Simulation summary

With DD-RSH-CAM, we obtain for Ca3N2 in R-3c a calculated band-gap energy of 2.05 eV. Experimentally, Ca3N2 (α, anti-bixbyite, Ia-3) has a band gap of 1.55 eV.
With r2SCAN+rVV10, we obtain for Fe2GdGe2 in #139 a density ρ of 8.24 g/cc, a formation energy with respect to competing phases of -23 meV per atom, a cohesive energy (E_coh) of 4.92 eV per atom and a N(E_F) of 0.33 per eV per atom.
Calculations on CuYOS in #129 with HSE yield a calculated direct band gap of 2.72 eV.
With r²SCAN, we obtain for Bi4Ni5Th6Sb4 in #82 a formation energy per atom of -0.88 eV per atom.
Calculations on MnBaSb2 in #129 with r²SCAN yield a magnetic moment of 0.00 μB/atom.
Calculations on Sn2Sc7B10 in #187 with GGA-PBE yield an incompressibility of 141 GPa.
Calculations on Ti3O4 in #63 with r²SCAN yield a formation energy per atom of -2.99 eV per atom.
With r2SCAN+U, we obtain for IrCoSr2O6 in #2 a density ρ of 6.89 g/cc, a formation energy with respect to competing phases of 39 meV per atom and a N(E_F) of 0.12 per eV per atom.
Calculations on the (100) surface of Mn2Fe2N in P4/mmm with r²SCAN yield a surface energy σ of 1.63 J/m2.
With HSEsol, we obtain for ThNH in P63/mmc a calculated band-gap energy of 2.60 eV.
Calculations on LuCsS2 in #166 with GGA-PBE yield a formation energy per atom of -1.80 eV per atom.
Calculations on Sr2InTaO6 in C2/m with HSE yield a calculated band-gap energy of 5.77 eV. As measured, Sr2InTaO6 (P21/c) has a band gap of 3.84 eV (powder, diffuse reflectance).
With r²SCAN, we obtain for RhY2Si2 in #12 a maximum atomic magnetic moment μ_max of 0.17 μB, a μ_0M of 0.07 T, a spin polarization ratio at the Fermi energy (absolute value) of 29 % and a lowest energy among non-FM spin configurations, referenced to FM of 12 meV per magnetic atom.
Calculations on Pb2SrBa2O7 in #8 with r²SCAN yield a magnetic moment of 0.00 μB/atom.
With r2SCAN+rVV10, we obtain for CsSbSe2 in #15 a magnetic moment of 0.00 μB/atom.
Calculations on Lu3GeO5N in Cmc21 with GGA-PBE yield a magnetic moment of 0.00 μB/atom.